Computed values

PBE+D3(BJ) run on trigonal elemental selenium (P3_221) finished: density = 5.365 g/cm³, mean distance to the nearest neighbour = 2.444 Å, lattice constant a = 4.061 Å, lattice constant c = 5.134 Å, shortest distance from Se to another atom = 2.444 Å [measured: density 4.81 g/cm³ (gray (metallic), hexagonal, 293 K), a = 4.366, c = 4.954 Å (γ, A8, 298 K)]
DFT-PBE run on beta-germanium(IV) nitride finished: density = 5.108 g/cm³, mean distance to the nearest neighbour = 1.853 Å, lattice constant a = 8.127 Å, lattice constant c = 3.113 Å, shortest distance from Ge to another atom = 1.852 Å [measured: a = 8.038, c = 3.074 Å (powder); Ge3N4 (hexagonal): density 5.25 g/cm³ (powder, 298 K)]
DFT-r2SCAN run on B2 muriate of potash (Pm-3m) finished: density = 2.314 g/cm³, mean distance to the nearest neighbour = 3.263 Å, lattice constant a = 3.768 Å, mean distance from the K site to its 8 nearest neighbours = 3.263 Å [measured: KCl (Fm-3m): density 1.99 g/cm³ (300 K)]
DFT-PBE run on LiRu2Tl (I4/mmm) finished: density = 10.84 g/cm³, mean distance to the nearest neighbour = 2.694 Å, lattice constant a = 3.810 Å, lattice constant c = 8.731 Å, mean distance from the Ru site to its 12 nearest neighbours = 2.829 Å
DFT-PBE run on NdLaCrGa6 (F-43m) finished: density = 6.892 g/cm³, mean distance to the nearest neighbour = 2.685 Å, lattice constant a = 8.988 Å, mean distance from the Nd site to its 12 nearest neighbours = 3.191 Å
DFT-PBEsol run on InBiS2 (P3m1) finished: density = 4.505 g/cm³, mean distance to the nearest neighbour = 2.665 Å, lattice constant a = 4.594 Å, lattice constant c = 7.823 Å, mean distance from the In site to its 3 nearest neighbours = 2.890 Å
DFT-PBE run on YLuO3 (P6_3/mmc) finished: density = 7.016 g/cm³, mean distance to the nearest neighbour = 2.185 Å, lattice constant a = 3.656 Å, lattice constant c = 12.75 Å, mean distance from the Lu site to its 5 nearest neighbours = 2.139 Å
DFT-PBEsol run on WRe2 (Fmmm) finished: density = 20.50 g/cm³, mean distance to the nearest neighbour = 2.685 Å, lattice constant a = 3.109 Å, lattice constant b = 4.404 Å, lattice constant c = 13.16 Å, mean distance from the Re site to its 8 nearest neighbours = 2.691 Å
DFT-r2SCAN run on Pt3Sn7 (Im-3m) finished: density = 10.32 g/cm³, mean distance to the nearest neighbour = 2.808 Å, lattice constant a = 9.695 Å, mean distance from the Sn site to its first shell of neighbours = 2.957 Å
DFT-r2SCAN run on ZnCdGa4O8 (F-43m) finished: density = 6.316 g/cm³, mean distance to the nearest neighbour = 2.005 Å, lattice constant a = 8.504 Å, mean distance from the Ga site to its 6 nearest neighbours = 2.007 Å
DFT-r2SCAN run on Ca2SrTi3O9 (Amm2) finished: density = 4.313 g/cm³, mean distance to the nearest neighbour = 2.016 Å, lattice constant a = 3.872 Å, lattice constant b = 16.45 Å, lattice constant c = 5.504 Å, mean distance from the Ca site to its 12 nearest neighbours = 2.746 Å
DFT-PBE run on In2AlP3 (P3m1) finished: density = 3.966 g/cm³, mean distance to the nearest neighbour = 2.472 Å, lattice constant a = 4.100 Å, lattice constant c = 10.06 Å, mean distance from the P site to its 4 nearest neighbours = 2.513 Å
DFT-PBE run on GaNbTe2 (P-3m1) finished: density = 6.885 g/cm³, mean distance to the nearest neighbour = 2.918 Å, lattice constant a = 3.716 Å, lattice constant c = 8.427 Å, mean distance from the Ga site to its 6 nearest neighbours = 3.204 Å
DFT-PBEsol run on In4B4As3Bi5 (Pmm2) finished: density = 7.351 g/cm³, mean distance to the nearest neighbour = 2.394 Å, lattice constant a = 3.569 Å, lattice constant b = 3.883 Å, lattice constant c = 28.89 Å, mean distance from the Bi site to its 2 nearest neighbours = 2.356 Å
DFT-r2SCAN run on strontium zirconium oxide (P4/mbm) finished: density = 5.381 g/cm³, mean distance to the nearest neighbour = 2.201 Å, lattice constant a = 5.782 Å, lattice constant c = 4.188 Å, shortest distance from Zr to another atom = 2.093 Å [measured: SrZrO3 (Pnma): density 5.48 g/cm³]
DFT-PBEsol run on ilmenite-type zinc metasilicate (R-3) finished: density = 5.200 g/cm³, mean distance to the nearest neighbour = 1.819 Å, lattice constant a = 4.765 Å, lattice constant c = 13.78 Å, shortest distance from Zn to another atom = 1.976 Å [measured: density 5.253 g/cm³ (ilmenite, X-ray density, powder X-ray diffraction), a = 4.746, c = 13.757 Å (ilmenite)]
DFT-PBE run on BiAuNiSn (P3m1) finished: density = 11.13 g/cm³, mean distance to the nearest neighbour = 2.693 Å, lattice constant a = 4.287 Å, lattice constant c = 5.467 Å, mean distance from the Bi site to its 6 nearest neighbours = 2.855 Å
DFT-r2SCAN run on theta-dinickel silicide (P6_3/mmc) finished: density = 7.559 g/cm³, mean distance to the nearest neighbour = 2.311 Å, lattice constant a = 3.872 Å, lattice constant c = 4.923 Å, mean distance from the Si site to its 11 nearest neighbours = 2.449 Å [measured: density 7.88 g/cm³ (θ, hexagonal, X-ray), a = 3.805, c = 4.89 Å (θ (Ni2In type))]
DFT-PBEsol run on ScPtZn (Cmcm) finished: density = 10.10 g/cm³, mean distance to the nearest neighbour = 2.662 Å, lattice constant a = 4.230 Å, lattice constant b = 9.121 Å, lattice constant c = 5.208 Å, mean distance from the Pt site to its 11 nearest neighbours = 2.799 Å [measured: a = 4.253, b = 9.184, c = 5.233 Å (single crystal, single-crystal X-ray diffraction, on the paper's own axes)]
DFT-PBEsol run on InGaAl2P4 (P3m1) finished: density = 3.493 g/cm³, mean distance to the nearest neighbour = 2.385 Å, lattice constant a = 3.922 Å, lattice constant c = 12.93 Å, mean distance from the P site to its 4 nearest neighbours = 2.411 Å
DFT-PBEsol run on SbAlPAs (P3m1) finished: density = 3.950 g/cm³, mean distance to the nearest neighbour = 2.486 Å, lattice constant a = 3.879 Å, lattice constant c = 8.215 Å, mean distance from the Sb site to its 4 nearest neighbours = 2.896 Å
DFT-PBEsol run on KPrH2 (P-3m1) finished: density = 4.337 g/cm³, mean distance to the nearest neighbour = 2.541 Å, lattice constant a = 3.429 Å, lattice constant c = 6.843 Å, mean distance from the Pr site to its 6 nearest neighbours = 2.458 Å
DFT-PBEsol run on ordered Zr2Al0.5In0.5 (P-6m2) finished: density = 6.729 g/cm³, mean distance to the nearest neighbour = 2.858 Å, lattice constant a = 4.940 Å, lattice constant c = 5.917 Å, mean distance from the In site to its 11 nearest neighbours = 3.080 Å
DFT-PBEsol run on AsTaO2Se2 (Cmmm) finished: density = 7.192 g/cm³, mean distance to the nearest neighbour = 2.247 Å, lattice constant a = 6.989 Å, lattice constant b = 9.071 Å, lattice constant c = 3.247 Å, mean distance from the As site to its 2 nearest neighbours = 2.259 Å